Simulation summary

## BaCd2Tl2 (space group I4/mmm)
r2SCAN results
net magnetic moment μ: 0.00 μB/atom

## ThC7 (space group C2/m), spin-unpolarized
r2SCAN+rVV10 results
ρ_calc: 6.14 g/cm³
cohesive energy of the solid: 7.63 eV/atom
electronic DOS g(E_F): 0.276 per eV per atom

## PtBaSi (space group P213)
PBE results
heat of formation: -0.97 eV/atom

## MnTl2F6 (space group F-43m), transition: Néel
r2SCAN+U fit to orders results
Curie-Weiss temperature from energy mapping: -215 K
magnon band width W_mag (fit to spin configurations): 15 meV
spin-wave velocity v_sw from exchange constants fitted to different magnetic orders: 9.6 km/s

## cobalt carbodiimide (CoCN2) (space group P63/mmc)
r2SCAN+rVV10 results
maximum local moment m_max: 2.46 Bohr magnetons
J_s: 0.00 T
min(E_non-FM) − E_FM: -102 meV per magnetic atom

## UThCs2O6 (space group Fm-3m)
r2SCAN results
atomic volume: 17.8 Å³/atom

## Bi2Ir (space group C2/m)
r2SCAN results
heat of formation: -0.01 eV/atom

## AlInN2 (space group Cm)
HSE06 results
computed direct band gap: 2.70 eV
observed: Al0.5In0.5N (alloy, wurtzite, P63mc): optical gap = 2.56 eV (film, sputtered on sapphire, degenerate n-type 10^20-10^21 cm-3, Burstein-Moss shifted)

## YOS (space group I4/mmm)
PBE results
ρ_calc: 4.21 g/cm³
energy relative to the most stable decomposition products: 91 meV per atom
cohesive energy of the solid: 6.03 eV/atom

## ZnZr2B2 (space group P63/mmc)
r2SCAN results
heat of formation: -0.69 eV/atom

## V4Ni2O13 (space group C2/m)
r2SCAN+U results
heat of formation: -1.88 eV/atom

## Fe3SrO6 (space group C2/m)
r2SCAN results
computed energy gap: 0.92 eV

## IrOsYbB2 (space group Fdd2), spin-unpolarized
r2SCAN results
heat of formation: -0.64 eV/atom

## NbNaSe2 (space group P63/mmc)
PBE results
ρ_calc: 5.48 g/cm³
energy relative to the most stable decomposition products: 13 meV per atom
cohesive energy of the solid: 4.34 eV/atom

## WEuN2H (space group P4/mmm)
r2SCAN results
atomic volume: 11.7 Å³/atom

## AuAgBr4 (space group I4/mcm)
HSE06 results
computed direct band gap: 1.41 eV

## SmLiS2 (space group R-3m)
r2SCAN results
remark: 4f moments left out
net magnetic moment μ: 0.00 μB/atom

## La2NiAlO6 (space group C2/m), j: 0.45, double counting: following, kelvin: 600
PBEsol+DMFT at 600 K with J = 0.45 eV results
proportion of states on the magnetic ions at the poorer edge of the DMFT band gap, defined as 0 if the gap is absent or set by a broad band: 50 %

## Al3OsNi2Hf3 (space group P-62m), spin-unpolarized
r2SCAN results
atomic volume: 16.0 Å³/atom

## EuB3C3 (space group Pm-3n)
PBE results
atomic volume: 8.2 Å³/atom

## Zn2Na3SbO6 (space group C2/m)
r2SCAN results
net magnetic moment μ: 0.00 μB/atom

## Mn2RhPt (space group P4/mmm)
PBE results
ρ_calc: 12.12 g/cm³
energy relative to the most stable decomposition products: -4 meV per atom
cohesive energy of the solid: 5.13 eV/atom
electronic DOS g(E_F): 0.91 per eV per atom

## Hf2Se3S3 (space group Pm)
r2SCAN+rVV10 results
heat of formation: -1.30 eV/atom

## NaZn2BO3Cl2 (space group R32)
HSE06 results
computed energy gap: 5.31 eV

## VCdLiF6 (space group P-31c)
r2SCAN+U results
remark: the magnetic order is undecided
net magnetic moment μ: 0.22 μB/atom

## TlSi2Te (space group P-3m1)
PBE results
ρ_calc: 5.61 g/cm³
energy relative to the most stable decomposition products: 199 meV per atom
cohesive energy of the solid: 3.35 eV/atom
electronic DOS g(E_F): 0.23 per eV per atom

## FeLuO3 (space group R3c)
r2SCAN results
maximum local moment m_max: 3.76 Bohr magnetons
J_s: 0.00 T
min(E_non-FM) − E_FM: -249 meV per magnetic atom
observed: FeLuO3 (P63cm): ordered moment = 2.84 μB (for Fe, 6 K, neutron diffraction); FeLuO3 (Pnma): saturation magnetisation = 0.0119 T (orthoferrite, weak net moment)

## SrBaF4 (space group P-6)
r2SCAN results
computed direct band gap: 7.17 eV

## NiB2O4 (space group C2/c)
r2SCAN+U results
ρ_calc: 4.46 g/cm³
energy relative to the most stable decomposition products: -8 meV per atom

## BeNiEu2Si2 (space group P-6m2)
r2SCAN results
net magnetic moment μ: 0.00 μB/atom

## Cs2AgBSe4 (space group C2)
r2SCAN+rVV10 results
heat of formation: -0.71 eV/atom

## vacancy-ordered double perovskite caesium hafnium iodide
HSE06 results
computed energy gap: 3.03 eV